DFT results

BeTe [F-43m]
functional: HSE06 hybrid DFT
theoretical band gap: 2.70 eV
experimental value: band gap = 2.8 eV

AlBa2O6Ta [Fm-3m], under 4 GPa pressure
functional: DFT (PBEsol)
remark: without LO-TO splitting
top optical phonon: 807 cm-1

Al3Ni5 [Cmmm]
functional: EAM (force field)
lowest optical phonon at the zone centre (negative if imaginary): 105.9 cm⁻¹

TeO3 [R-3c]
functional: r2SCAN0+SOC
theoretical band gap: 4.00 eV
experimental value: band gap = 3.1 eV (reanalysis of a published diffuse reflectance spectrum)

As4Ga5P [I-4m2], +1.6% isotropic strain within the (001) plane
functional: DFT (PBEsol)
energy relative to the unstrained cell: 4.054 meV/atom
mean in-plane stress, positive in tension: 1.798 GPa

N2NbV [P3m1]
functional: DFT (PBEsol)
elastic constant C13: 208.8 GPa
elastic constant C33: 498.0 GPa
elastic constant C44: 31.59 GPa
Drude plasma energy (mean over directions): 3.242 eV
Drude plasma energy (in the basal plane): 3.260 eV
Drude plasma energy (along c): 3.204 eV

Mg2SeTe [P4/mmm]
functional: r2SCAN meta-GGA
density: 4.516 g/cm³
mean distance to the nearest neighbour: 2.856 Å
lattice constant a: 4.054 Å
lattice constant c: 5.711 Å
shortest distance from Mg to another atom: 2.856 Å

ScCo4Au [F-43m]
functional: DFT-LDA
volume: 12.4 Å³/atom

Zr3ZnN [Pm-3m]
functional: HISS+SOC
density of states within about 0.2 eV of the Fermi level: 0.352 states/eV per atom

CsKNa4Rb2Te4 [I4mm]
functional: HSE06 hybrid DFT
theoretical smallest direct gap: 2.792 eV

BiO4V [Pbcn]
functional: r2SCAN+D3(BJ)
remark: without LO-TO splitting
top optical phonon: 894 cm-1
experimental value: BiO4V (monoclinic fergusonite-type (scheelite-derived), C2/c): highest zone-centre phonon = 830 cm⁻¹ (single crystal, 300 K, Raman spectroscopy)

Al4As3In2P3 [P3m1], -2% isotropic strain within the (0001) plane
functional: HSE06 hybrid DFT
theoretical smallest direct gap: 1.645 eV
energy relative to the unstrained cell: 9.906 meV/atom
mean in-plane stress, positive in tension: -3.480 GPa

Cu4RhZn [F-43m]
functional: vdW-DF-cx
volume: 12.4 Å³/atom

LaRbSe2 [R-3m]
functional: DFT (PBEsol)
bulk modulus: 35 GPa

Ruddlesden-Popper Ba2ZrO4 [I4/mmm], +1% uniaxial strain along [100]
functional: HSE06 hybrid DFT
theoretical smallest direct gap: 4.724 eV

CdSe4TeZn4 [Imm2]
functional: DFT (PBEsol)
remark: doubtful
static permittivity: 11.1

C2TaV [P4mm]
functional: DFT (PBEsol)
remark: without LO-TO splitting
top optical phonon: 758 cm-1

HfTi2 [P-6m2]
functional: r2SCAN meta-GGA
density: 8.134 g/cm³
mean distance to the nearest neighbour: 2.784 Å
lattice constant a: 4.711 Å
lattice constant c: 2.913 Å
mean distance from the Ti site to its first shell of neighbours: 3.014 Å

FeGa2S4 [P-42m]
functional: DFT (PBEsol)
remark: not the ground state
bulk modulus: 54 GPa

CdS [I4/m]
functional: PET-OMat-S (machine-learned potential)
lowest optical phonon at the zone centre (negative if imaginary): 34.71 cm⁻¹

AgCuInZn [F-43m]
functional: HSE06 hybrid DFT
bulk modulus: 87 GPa

AgGaGeS4 [I-4]
functional: AM05
theoretical band gap: 1.90 eV
experimental value: AgGaGeS4 (Fdd2): band gap = 2.95 eV

AuCu2In2PdZr2 [P-4m2]
functional: MACE-MPA-0 (machine-learned potential)
remark: without LO-TO splitting
top optical phonon: 174 cm-1

CrMoNi8 [P4/m]
functional: BEEF-vdW
volume: 11.4 Å³/atom